DFT results

At the revPBE level, TiO2 (P6222) (remark: doubtful: it includes the strain energy of another functional's geometry) shows a ΔH_f of -2.94 eV/atom. In experiments on TiO2 (P42/mnm), the formation enthalpy is -943.9 kJ/mol (298 K, CODATA review of thermochemical data).

At the PET-MAD-S 1.6 (machine-learned potential) level, orthorhombic TiPtSi₂ (Pmn2₁) shows a ΔH_f of -0.59 eV/atom.

At the PBE level, monoclinic Zr₂TiNbN₄ (C2/m) shows a ΔH_f of -1.55 eV/atom.

According to SevenNet-l3i5 (machine-learned potential), monoclinic Bi₄P₄Te₃S₃ (P2/m) (remark: doubtful: it relaxed to a cell whose proportions differ from the given one's by over 8%) has a ΔH_f of 0.10 eV/atom.